Sb4NCl (space group #156) was studied in DFT (PBE), where its calculated energy band gap equals 0.00 eV.
4H-ZnS (space group P63mc) (+0.8% biaxial strain in the (0001) plane) was studied in HSE06@PBE, where its calculated energy band gap equals 3.38 eV. Experimentally, unstrained ZnS (4H, P63mc) has a band gap of 3.85 eV.
Within PBEsol+D3, In2GaAs3 (space group #119) is found to have a calculated energy band gap of 0.00 eV.
Cu2InGaS4 (space group I-4) (-1.5% biaxial strain in the (001) plane) was studied in PBEsol+D3(BJ)+SOC, where its calculated energy band gap equals 0.26 eV.
Within DFT (PBE), NdRuO3 (space group #221) is found to have a calculated energy band gap of 0.00 eV.
Within hybrid DFT (HSE06), GeHf2O6 (space group C222) (+1% biaxial strain in the (100) plane) is found to have a calculated energy band gap of 5.86 eV.
CsCl-type iron monosilicide was studied in AM05, where its calculated energy band gap equals 0.00 eV. As measured, FeSi (P213) has a band gap of 0.06 eV (electrical transport).
aktashite (Cu6Hg3As4S12) (-3% [0001] uniaxial strain, lateral dimensions fixed) was studied in HSEsol, where its calculated energy band gap equals 1.37 eV.
CoV2 (space group Fm-3m) was studied in RPBE, where its calculated energy band gap equals 0.00 eV.
Within DFT (PBEsol), HfNb3WC5 (space group R3m) (-1% biaxial strain in the (0001) plane) is found to have a calculated energy band gap of 0.00 eV.
Within r2SCAN+rVV10, NbReS2Se2 (space group #187) ((0001) in-plane biaxial strain of -1.5%) is found to have a calculated energy band gap of 0.00 eV.
Si2GeO6 (space group #21) ((001) in-plane biaxial strain of -0.8%) was studied in SCAN, where its calculated energy band gap equals 5.23 eV.
Within HSE06@PBE, Ba2BiTaO6 (space group #25) is found to have a calculated energy band gap of 3.10 eV. In the lab, Ba2BiTaO6 (R-3) shows a band gap of 3.2 eV (film, 40 nm, optical absorption).
Within DFT (r2SCAN), Cs2TaPAs (space group #71) is found to have a calculated energy band gap of 0.00 eV.
ScAlN2 (space group #123) ((001) in-plane biaxial strain of -1%) was studied in GW (G0W0@PBE), where its calculated energy band gap equals 1.71 eV.
K6HgTe4 (space group #186) was studied in HSE06@PBE, where its calculated energy band gap equals 1.98 eV.
Within DFT (PBE), AsFeNi2O6 (space group R3) is found to have a calculated energy band gap of 0.00 eV.
Ta3Mo2CrN6 (space group #156) was studied in LAK, where its calculated energy band gap equals 0.00 eV.
Within HSE06@PBE, SnPbBr4 (space group #10) (+1.8% shear, axes [010] and [001]) is found to have a calculated energy band gap of 2.73 eV.
Cd3Zn2O5 (space group R-3m) (+2% uniaxial strain along [0001]) was studied in DFT (r2SCAN), where its calculated energy band gap equals 0.42 eV. Experimentally, Cd0.6Zn0.4O (alloy, Fm-3m) has an optical gap of 3.0 eV (film, Transmission and reflection).
Within PBE+D3(BJ), tin (Sn) (space group #129) is found to have a calculated energy band gap of 0.00 eV. When Sn (α, Fd-3m) is measured, the band gap is 0.0 eV (0 K).
Pb2SSe (space group P4/nmm) was studied in hybrid DFT (HSE06), where its calculated energy band gap equals 0.90 eV. Measurements on PbS0.5Se0.5 (alloy, Fm-3m) find a band gap of 0.33 eV (300 K).
A sheet of SnSe was studied in DFT-LDA (remark: doubtful: the k-points may have missed a band edge, or a crossing of bands), where its calculated energy band gap equals 0.66 eV.
Within DFT (PBE), GeSiO4 (space group Pmn21) is found to have a calculated energy band gap of 2.56 eV.